Computed values

Task: estimate the PET-MAD-S 1.6 (machine-learned potential) result for Ba2MgAu (P4/mmm).
Answer: compression modulus 24 GPa

Task: estimate the PBEsol+D3(BJ) result for SrN3Cl (P2_1/m).
Answer: calculated band gap 4.20 eV

Q: What does HSEsol give for Al3Ga4As3Sb4 (R3m)?
A: The cell volume per atom is 25.8 Å3/atom.

Q: What does HSE06 give for MgZn2PBr3 (Pm)?
A: The calculated band gap is 2.81 eV.

Q: What does TM give for LuSH (P-6m2) (at the lattice parameters of YSH)?
A: The calculated E_g^dir is 2.295 eV.

Q: What does r2SCAN give for M-yttrium tantalate (C2/c)?
A: The cell volume per atom is 12.3 Å3/atom.
When YTaO4 (P2/c) is measured, the volume is 12.25 Å³/atom (diffraction).

Q: What does r2SCAN+D3(BJ) give for silicon phosphide (C2/m) (uniaxially strained by +3% along [010], zero transverse strain)?
A: The calculated band gap is 0.99 eV.
In the lab, unstrained SiP (Cmc21) shows a band gap of 1.71 eV.

Task: estimate the HSE06 result for BaSiN2 (I-42d) ((110)-plane biaxial strain: +2.4%).
Answer: wavenumber of the lowest-lying optical phonon at the Brillouin zone centre (negative if imaginary) 53.05 cm⁻¹

Q: What does r2SCAN give for Al3AgNiPt (P4mm)?
A: The calculated band gap is 0.00 eV.

Task: estimate the DSH result for Sn3SeS5 (R3) (-1.5% uniaxial strain along [11-20]).
Answer: calculated band gap 2.33 eV

Task: estimate the PET-MAD-S 1.6 (machine-learned potential) result for RuTa5 (P4/mmm).
Answer: formation energy from the elements -0.16 eV per atom

Q: What does LDA give for CaNi4O8 (R-3m) (+1.5% biaxial strain in the (0001) plane)?
A: The net magnetic moment μ is 0.14 μB/atom.